Calculated properties

Task: estimate the DFT-PBE result for L10 FePd (P4/mmm) (no spin).
Answer: mean density of states in a window of roughly ±0.4 eV centred on E_F 2.329 states/eV per atom and ΔE relative to the FM-initialized calculation 873.3 meV per Fe atom

Q: What does DFT-PBE give for HfZrSi4 (Pmma) (-0.5% biaxial strain in the (010) plane)?
A: The mean density of states in a window of roughly ±0.4 eV centred on E_F is 0.252 states/eV per atom, the energy difference ΔE with respect to the unstrained lattice is 0.621 meV atom⁻¹ and the average in-plane stress (σ_xx + σ_yy)/2 (tensile > 0) is -1.207 GPa.

Q: What does DFT-PBE give for Fe3Co2Cu7 (P-4m2) (under 8 GPa pressure)?
A: The mean density of states in a window of roughly ±0.4 eV centred on E_F is 0.864 states/eV per atom, the spin polarization near the Fermi level is -61.49 % and the largest atomic spin magnetic moment is 2.584 Bohr magnetons.

Q: What does DFT-PBE give for Ti4Pt3NiSi8 (Pm)?
A: The mean density of states in a window of roughly ±0.4 eV centred on E_F is 0.586 states/eV per atom.

In experiments on TiFe2 (P63/mmc), the ordered moment is 1.4 μB (for Fe, the largest, on the 6h site, at 4 K).
Task: estimate the DFT-PBEsol result for C14 Laves phase TiFe2 (P63/mmc) ([11-20] axis strained uniaxially by +1%).
Answer: mean density of states in a window of roughly ±0.4 eV centred on E_F 1.307 states/eV per atom, spin polarization near the Fermi level -10.54 %, largest atomic spin magnetic moment 0.946 Bohr magnetons, energy difference ΔE with respect to the unstrained lattice 0.795 meV atom⁻¹ and uniaxial stress (tension positive) 2.293 GPa

Q: What does DFT-PBEsol give for MgCd2Mn3Te6 (P4/mmm) (at 1 GPa)?
A: The mean density of states in a window of roughly ±0.4 eV centred on E_F is 0.382 states/eV per atom, the spin polarization near the Fermi level is -5.80 % and the largest atomic spin magnetic moment is 4.083 Bohr magnetons.

In the lab, Cr2Te3 (P-31c) shows an ordered moment of 2.6 μB (trigonal, Cr-deficient NiAs-type, for Cr, neutron diffraction).
Q: What does DFT-PBEsol give for Cr2Te3 (P-31c)?
A: The mean density of states in a window of roughly ±0.4 eV centred on E_F is 0.415 states/eV per atom, the spin polarization near the Fermi level is 54.83 % and the largest atomic spin magnetic moment is 3.056 Bohr magnetons.

Task: estimate the DFT (LDA) result for NbPbSi2Ge4 (Pm).
Answer: mean density of states in a window of roughly ±0.4 eV centred on E_F 0.418 states/eV per atom

Q: What does optB88-vdW give for Fe3Ni3Se8 (C2/m) ((001) plane strained biaxially by -4.5%)?
A: The mean density of states in a window of roughly ±0.4 eV centred on E_F is 0.754 states/eV per atom, the spin polarization near the Fermi level is -13.68 % and the largest atomic spin magnetic moment is 0.751 Bohr magnetons.

Task: estimate the DFT-PBE result for Fe2SnSi (P-6m2).
Answer: mean density of states in a window of roughly ±0.4 eV centred on E_F 0.838 states/eV per atom, spin polarization near the Fermi level -52.45 % and largest atomic spin magnetic moment 1.363 Bohr magnetons

Task: estimate the r2SCAN+SOC result for NbWMo2S8 (Imm2).
Answer: mean density of states in a window of roughly ±0.4 eV centred on E_F 0.208 states/eV per atom

Task: estimate the DFT-PBE result for Zr6GaAl5 (C2/m).
Answer: mean density of states in a window of roughly ±0.4 eV centred on E_F 0.704 states/eV per atom